Calculated properties

With r2SCAN, we obtain for a (100)-oriented slab of CuAl₂ (approx. thickness 9 Å, Co instead of the outermost Al) a density of states within about 0.2 eV of the Fermi level of 0.375 states/eV per atom and a largest spin moment on one atom of 1.280 μB. With PBE+D3(BJ), we obtain for a neutral missing Ga atom (v_Ga) (site 2 of 2) in gamma-gallium monoselenide in R3m (28-atom host supercell) a calculated widest gap near the Fermi level of 1.039 eV and a calculated gap between filled and empty levels of 0.000 eV. In the lab, undoped GaSe (R3m) shows a band gap of 2.1 eV (Photoluminescence). With PBE, we obtain for CuAg₃I₄ in P4̄3m a hole mass (harmonic mean over directions) of 0.474 m_e, a shear modulus (Hill average) of 7.75 GPa, a Young's modulus (Hill average) of 21.33 GPa, an elastic constant C11 of 34.66 GPa, an elastic constant C12 of 25.77 GPa and an elastic constant C44 of 11.24 GPa. With PBE, we obtain for a (100)-oriented surface of hafnium(IV) oxide (HfO₂) in P4₂/nmc (slab thickness = 3.5 Å) (remark: doubtful: it includes the strain energy of another functional's geometry) a surface energy of 1.04 J/m². Calculations on TaSi₃C₄ in P3m1 with GFN1-xTB (tight binding) yield a density of states within about 0.4 eV of the Fermi level of 0.310 states/eV per atom. Calculations on the (0001) hexagonal lanthanum trichloride surface (slab thickness = 4.3 Å) with HSE06 yield a calculated smallest direct gap of 6.677 eV. When bulk LaCl3 (P63/m) is measured, the band gap is 7.0 eV. With Stillinger-Weber (force field), we obtain for ordered Cd₀.₈Zn₀.₂Se₀.₆S₀.₄ in Cm a bulk modulus of 61 GPa. Calculations on a neutral P-on-Cr antisite defect (P_Cr) in Cr₂WP₃ in P6̄m2 (24-atom host supercell, chemical potentials taken from the elemental phases) with PBEsol yield a formation energy of 3.46 eV. With GFN1-xTB (tight binding), we obtain for a neutral Ge vacancy (site 4 of 5) in SnGe5Si2 in P3m1 (32-atom cell) a density of states within about 0.4 eV of the Fermi level of 0.285 states/eV per atom. Calculations on the (110) CuAl surface in P4/mmm (slab thickness = 3.9 Å) with PBE yield a calculated band gap of 0.00 eV. When bulk CuAl (body-centered orthorhombic) is measured, the band gap is 0 eV (metallic, no gap). Calculations on a neutral Sb-on-As antisite defect (Sb_As) (site 2 of 2) in ordered GaP₀.₂₅As₀.₅Sb₀.₂₅ in Pmm2 (32-atom host supercell, chemical potentials taken from the elemental phases) with PBE (remark: doubtful: it includes the strain energy of another functional's geometry) yield a formation energy of 0.72 eV. Calculations on Zn substituting for Co in fluorite-type CoSi2 in Fm-3m (1 in 8) with LDA yield a density of states within about 0.4 eV of the Fermi level of 0.255 states/eV per atom. With HSE06@PBE, we obtain for the (100) ordered AlP₀.₂As₀.₈ surface in I4̄ (slab thickness = 13.4 Å) an electron affinity of 4.22 eV. Calculations on a two-dimensional (2D) nanosheet of CoSBr in Pmmn (4-layer slab) with vdW-DF-cx yield a density of states within about 0.2 eV of the Fermi level of 0.283 states/eV per atom. With revTPSS, we obtain for the (010) M-yttrium orthotantalate surface (slab thickness = 5.5 Å) an ionization potential of 7.08 eV. Calculations on an In-on-Cu substitution (In_Cu) in Al₃Cu₂ in P3̄m1 (1-in-12 replacement) with PET-OMat-S (machine-learned potential) yield a substitution energy of 2.49 eV.